monoclinic Bi4NO4I (C2/m) by MACE-MPA-0 (machine-learned potential) -> lowest optical phonon at the zone centre (negative if imaginary) -159.8 cm⁻¹
monoclinic tungsten diphosphide (C2/m), -0.5% equibiaxial strain in (001) by PBE -> lattice constant a 8.484 Å, lattice constant b 3.174 Å, lattice constant c 7.522 Å, density 9.224 g/cm³, mean distance to the nearest neighbour 2.391 Å, shortest distance from P to its first shell of neighbours 2.193 Å [measured: WP2 (alpha, monoclinic OsGe2-type, C2/m): a = 8.49, b = 3.162, c = 7.456 Å (single crystal, single-crystal X-ray diffraction, on the paper's own axes); unstrained WP2 (α, C2/m): density 9.3 g/cm³]
cubic LuScAl2O6 (Fm-3m) by MACE-MPA-0 (machine-learned potential) -> bulk modulus 208 GPa
rhombohedral KYS2 (R-3m), uniaxially strained by +3% along [1-100] by PBE -> energy relative to the unstrained cell 5.418 meV/atom, uniaxial stress, positive in tension 2.260 GPa